Simulation summary

Formula; Space group; System; Method; Remark; Result; experiment
Sc3Te4; Pbam, no. 55; bromine atom occupying a tellurium lattice site (4-fold site), 1 in 16; r²SCAN; -; "lattice constant a 6.786 Å; lattice constant b 14.32 Å; lattice constant c 4.146 Å; mean distance from the doped site to its 4 nearest neighbours 2.910 Å; change in volume per atom -0.894 %"; -
Bi2S3O12; C2/c, no. 15; silver atom occupying a bismuth lattice site, 1 in 4; HSE; -; "lattice constant a 17.78 Å; lattice constant b 6.723 Å; lattice constant c 8.971 Å; mean distance from the doped site to its 9 nearest neighbours 2.578 Å; change in volume per atom 0.234 %"; -
V2Ir3Zn; P4/mmm, no. 123; gold atom occupying a zinc lattice site, 1 in 4; r²SCAN; -; "lattice constant a 2.787 Å; lattice constant c 10.76 Å; mean distance from the doped site to its 12 nearest neighbours 2.774 Å; change in volume per atom 1.963 %"; -
SrCuTeF; P4/nmm, no. 129; yttrium atom occupying a strontium lattice site, 12.5% Y; r²SCAN; -; "lattice constant a 4.233 Å; lattice constant c 9.087 Å; mean distance from the doped site to its 4 nearest neighbours 2.381 Å; change in volume per atom -1.621 %"; -
Sb4Te3; R-3m, no. 166; calcium atom occupying an antimony lattice site (6-fold site), 1 in 16; r²SCAN; -; "lattice constant a 4.312 Å; mean distance from the doped site to its 6 nearest neighbours 3.138 Å; change in volume per atom -0.300 %"; -
HfTiP; P31m, no. 157; -; r²SCAN; -; "lattice constant a 6.774 Å; lattice constant c 3.623 Å"; -
Zr2AgIn; P4/mmm, no. 123; -; r²SCAN; -; "lattice constant a 3.138 Å; lattice constant c 8.450 Å; density 8.087 g/cm³; mean distance to the nearest neighbour 3.037 Å; shortest distance between two atoms 3.010 Å"; -
Sr6PtBi2; P-62m, no. 189; potassium atom occupying a strontium lattice site (11-fold site), 1 in 18; r²SCAN; -; "lattice constant a 8.888 Å; lattice constant c 4.809 Å; mean distance from the doped site to its 11 nearest neighbours 3.834 Å; change in volume per atom 0.248 %"; -
hexagonal GaTe; -; lutetium atom occupying a tellurium lattice site, 25% Lu; r2SCAN+D3(BJ); -; "lattice constant a 3.972 Å; lattice constant c 16.55 Å; mean distance from the doped site to its 3 nearest neighbours 2.952 Å; change in volume per atom -7.295 %"; -
MgTi2O4; I41/amd, no. 141; copper atom occupying a magnesium lattice site, 1 in 4; r²SCAN; doubtful: the cells may differ in a second way, such as a distortion that only some of them made, so their differences needn't come from the stated change; "lattice constant a 5.958 Å; lattice constant c 8.470 Å; mean distance from the doped site to its 4 nearest neighbours 2.012 Å; change in volume per atom -0.486 %"; -
Ba2Pt4Ga3Sb; C222, no. 21; -; r²SCAN; -; "lattice constant a 6.490 Å; lattice constant b 6.546 Å; lattice constant c 10.24 Å"; -
SmB2C2; P4/mbm; -; GGA-PBEsol; -; "lattice constant a 5.354 Å; lattice constant c 3.706 Å; density 6.126 g/cm³; mean distance to the nearest neighbour 1.767 Å; shortest distance between two atoms 1.525 Å"; c = 3.696 Å (polycrystal, powder X-ray diffraction)
merenskyite (PdTe2); -; cadmium atom occupying a palladium lattice site, 5.56% Cd; r²SCAN; -; "lattice constant a 4.088 Å; lattice constant c 5.249 Å; mean distance from the doped site to its 6 nearest neighbours 2.914 Å; change in volume per atom 0.865 %"; -
Ti2CGe; R-3m, no. 166; -; r²SCAN; -; "lattice constant a 3.092 Å; lattice constant c 19.46 Å"; -
CdI2-type HfTe2; -; potassium atom occupying a hafnium lattice site, 1 in 9; r2SCAN+rVV10; -; "lattice constant a 4.027 Å; lattice constant c 6.708 Å; mean distance from the doped site to its 6 nearest neighbours 3.186 Å; change in volume per atom 1.900 %"; -
Sn2GeSiO8; C2; Sb substituting for Sn, 1 in 4; GGA-PBEsol; -; "lattice constant a 6.743 Å; lattice constant b 7.298 Å; lattice constant c 7.832 Å; mean distance from the doped site to its 4 nearest neighbours 1.987 Å"; -
In5SnSb3Te; P1, no. 1; -; GGA-PBEsol; -; "lattice constant a 6.550 Å; lattice constant b 8.018 Å; lattice constant c 8.022 Å"; -
Mo2Se3Te; -; iodine atom occupying a selenium lattice site (site 2 of 3) in a sheet, 1 in 18; r²SCAN; -; "lattice constant a 3.402 Å; lattice constant b 5.888 Å; height between the outermost atoms 3.582 Å; mean distance from the doped site to its 3 nearest neighbours 2.765 Å; change in area per atom 1.528 %"; -
TaWMoP3; P-6m2, no. 187; silver atom occupying a molybdenum lattice site, 1 in 6; r²SCAN; -; "lattice constant a 3.273 Å; lattice constant c 19.48 Å; mean distance from the doped site to its 6 nearest neighbours 2.557 Å; change in volume per atom 1.354 %"; -
ε-In2S3; -; palladium atom occupying an indium lattice site, 1 in 12; r²SCAN; -; "lattice constant a 6.566 Å; lattice constant c 17.63 Å; mean distance from the doped site to its 6 nearest neighbours 2.485 Å; change in volume per atom -1.674 %"; -
Y6InTe5; C2/m, no. 12; -; r²SCAN; -; "lattice constant a 7.589 Å; lattice constant b 13.13 Å; lattice constant c 7.578 Å"; -
NbMoRuC; P-6m2; Ta substituting for Nb, 1 in 8; r²SCAN; -; "lattice constant a 3.025 Å; lattice constant c 13.44 Å; mean distance from the doped site to its 3 nearest neighbours 2.154 Å; change in volume per atom -0.022 %"; -
LiNbO3-type ZnGeO3; R3c, no. 161; -; r²SCAN; -; "lattice constant a 5.025 Å; lattice constant c 13.07 Å"; -
BaCaHgBi2; Cmc21, no. 36; -; GGA-PBEsol; -; "lattice constant a 4.839 Å; lattice constant b 18.53 Å; lattice constant c 7.435 Å; density 7.929 g/cm³; mean distance to the nearest neighbour 3.110 Å; shortest distance between two atoms 2.936 Å"; -